DFT results

[RPBE] rock salt LiCl (Fm-3m, #225), at 1.5 GPa: theoretical band-gap energy = 6.94 eV [experiment: LiCl (Fm-3m) at ambient pressure: band gap 9.33 eV]
[r2SCAN] NaLaZr2O6 (Amm2, #38): theoretical band-gap energy = 4.00 eV
[HSE06@PBE] ordered Al0.5Ga1.5O3 (Cm, #8): theoretical band-gap energy = 4.53 eV [experiment: Al0.5Ga1.5O3 (alloy, monoclinic beta, C2/m): band gap 5.15 eV (film, XPS energy loss onset)]
[PBE+rVV10L] CoNi3Ge2Si2 (P4mm, #99), +0.8% uniaxial strain along [001]: theoretical band-gap energy = 0.00 eV